Calculations on I2OSr2 in Ibam ((100)-plane biaxial strain: +1%) with PBEsol yield a calculated lowest direct band-gap energy E_dir of 3.283 eV. With r2SCAN, we obtain for Ba2SrCaSe4 in P2/m (on the lattice of Ba2SrCaTe4) an average nearest-neighbour interatomic distance of 3.355 Å and an average nearest-neighbor distance at the 6-coordinate Se site of 3.405 Å. With HSE12s+SOC, we obtain for GaPt4Si in P4/mmm a density of states N(E) averaged over approximately EF ± 0.2 eV of 0.128 states/eV per atom. With r2SCAN, we obtain for MgIn2Se4 in I-42m a heat of formation of -0.92 eV per atom. With LDA, we obtain for AlGaN2 in P-4m2 (superlattice, 3/3 stacking) a calculated energy band gap of 2.76 eV. With PBEsol, we obtain for CuLuO2 in P63/mmc a CBM effective mass of 0.65 m_0. With HSE06, we obtain for NOSb in Cc ((001)-plane biaxial strain: +0.5%) a calculated energy band gap of 2.74 eV. With r²SCAN+D3(BJ)-ATM, we obtain for AsO8VY2 in I-4m2 an atomic volume of 13.1 Å^3/atom. With LDA, we obtain for NbCo2Zn in Fm-3m (-1.2% biaxial strain in the (001) plane) a net magnetic moment μ of 0.00 μ_B/atom. With LDA, we obtain for Al3GaSb4 in P-4m2 a hole effective mass (harmonic mean over directions) of 0.145 m_0. Calculations on CuGa2Ru in Fm-3m with PBEsol yield a heat of formation of -0.14 eV per atom. With r²SCAN+rVV10, we obtain for copper palladium nitride (PdCu3N) in Pm-3m a heat of formation of 0.03 eV per atom. With PBEsol+SOC, we obtain for LiInF4 in Cmmm a CBM effective mass of 0.57 m_0. Calculations on BaSrSbI in R3m with HISS yield an atomic volume of 43.1 Å^3/atom. Calculations on Nb3NiPd2Ti6 in Cmmm with PBEsol (remark: doubtful: it relaxed to a cell whose proportions differ from the given one's by over 8%) yield a bulk modulus B0 of 157 GPa. With SevenNet-l3i5 (machine-learned potential), we obtain for Hg3Al3Sb3SO2 in Cm a heat of formation of -0.44 eV per atom. Calculations on AlGaTe3 in Cc (+2% biaxial strain in the (100) plane, other dimensions held) with HSE06 yield a calculated energy band gap of 1.22 eV. With PET-MAD-S 1.6 (machine-learned potential), we obtain for Ag2O4SiZn in Pc (ε_[001] = +0.5%, uniaxial) (remark: without LO-TO splitting) a highest phonon wavenumber at q = 0 (without LO–TO splitting) of 906 1/cm. With r2SCAN, we obtain for AsSO3F in P21/m (remark: without LO-TO splitting) a highest phonon wavenumber at q = 0 (without LO–TO splitting) of 1009 1/cm. With MS-B86bl, we obtain for As2B4GaP2Sb in P1 an atomic volume of 15.3 Å^3/atom. With r2SCAN, we obtain for 4H-SiC in P63mc (-0.5% biaxial strain in the (10-10) plane) a c-axis lattice parameter of 10.02 Å, a theoretical density of 3.252 g/cc, an average nearest-neighbour interatomic distance of 1.878 Å, a min. C–1NN distance of 1.877 Å, a d_max from C to its first coordination shell of 1.886 Å and a strain perpendicular to the (10-10) plane of 0.150 %. In experiments on unstrained SiC (4H, P63mc), a = 3.073, c = 10.05 Å and the density is 3.21 g/cm³. With HSE06, we obtain for AlBa2Cd2GaZn4 in Amm2 a calculated energy band gap of 0.00 eV. With HSE06, we obtain for AlGaInN3 in Cm a heat of formation of -0.62 eV per atom. With PBEsol, we obtain for Ge3Si2Sr3Zn in P-62m a lowest zone-centre optic mode frequency (negative when imaginary) of -75.15 1/cm. Calculations on Br2Cl4Cs2Pb in I4/mmm (with the lattice vectors of Cs2GeCl4Br2) with PBEsol yield a lowest zone-centre optic mode frequency (negative when imaginary) of 34.82 1/cm. With SevenNet-l3i5 (machine-learned potential), we obtain for InAl4N2P3 in R3m a bulk modulus B0 of 88 GPa. With WC, we obtain for As3Ga5InP3 in P3m1 a CBM effective mass of 0.05 m_0. With LDA, we obtain for Fe4Ga2TaV in I4/mmm a density of states N(E) averaged over approximately EF ± 0.2 eV of 0.291 states/eV per atom. Calculations on InGaN2 in I-42d (+1% biaxial strain in the (001) plane) with rSCAN yield a calculated lowest direct band-gap energy E_dir of 0.691 eV. In experiments on In0.5Ga0.5N (alloy, wurtzite, P63mc), the band gap is 1.75 eV (film, 295 K, optical absorption). With vdW-DF-C09, we obtain for Ca3SeC3 in Cmmm (+1% uniaxial strain along [010]) an energy difference ΔE with respect to the unstrained lattice of 1.035 meV per atom and a σ (uniaxial, tension positive) of 1.638 GPa. Calculations on FeLaRhSi2 in F222 with PBEsol yield a lattice parameter a of 5.741 Å, a unit cell dimension b of 5.743 Å, a c-axis lattice parameter of 10.01 Å, a theoretical density of 7.120 g/cc, an average nearest-neighbour interatomic distance of 2.502 Å and a mean bond length at the Rh site for 4-fold coordination of 2.334 Å. Calculations on As3B4Ga2Sb3 in P3m1 with HSE06 yield a CBM effective mass of 0.18 m_0.